First-principles data

ordered Ge₀.₂₅Si₀.₇₅O₂ (space group P312) | SevenNet-l3i5 (machine-learned potential) | cell volume per atom: 16.7 Å³ per atom
CeO₄Y₃ (space group Amm2), at a pressure of 15 GPa | GGA-PBE | cell volume per atom: 16.9 Å³ per atom
Pb2ZrSnO6 (space group Cm) | vdW-DF2 | cell volume per atom: 15.8 Å³ per atom
4H-SZn (space group P6₃mc) | GGA-PBE | cell volume per atom: 20.2 Å³ per atom [measured: volume 19.81 Å³/atom (4-layer polytype, diffraction)]
FeLa₂O₆Ti (space group P4/mmm), at a pressure of 5 GPa | r2SCAN+rVV10 (remark: doubtful) | cell volume per atom: 11.7 Å³ per atom
Pb₃SnTe₄ (space group P4/mmm) | GFN1-xTB (tight binding) | cell volume per atom: 28.9 Å³ per atom
BC8 Si, at a pressure of 3 GPa | r²SCAN | cell volume per atom: 17.8 Å³ per atom [measured: Si (Ia-3) at ambient pressure: volume 18.26 Å³/atom (diffraction)]
SSnTe (space group R3m) | PBE+D3(BJ) | cell volume per atom: 25.5 Å³ per atom
Pt₂Se₆V (space group C2/m), biaxially strained by -4.5% in the (001) plane | PBE+D3(BJ) | cell volume per atom: 19.4 Å³ per atom
Br₆Ge₂Hg (space group P-3m1) | vdW-DF | cell volume per atom: 31.7 Å³ per atom
As₂Ga₃P (space group P3m1) | GGA-PBE | cell volume per atom: 22.7 Å³ per atom
N₆Nb₅Ta (space group Imm2) | SevenNet-0 (machine-learned potential) | cell volume per atom: 11.1 Å³ per atom